Crystal; Space group; Case; Method; Volume [Å³ per atom]; lab value
Fe-Pt-Ni compound Fe2PtNi4; Imm2, orthorhombic; -; GGA-PBEsol; 11.4; -
1T-PtSe2; -; under biaxial strain of +1.5% in the (0001) plane; rev-vdW-DF2; 20.7; unstrained PtSe2 (P-3m1): volume = 20.18 Å³/atom (diffraction)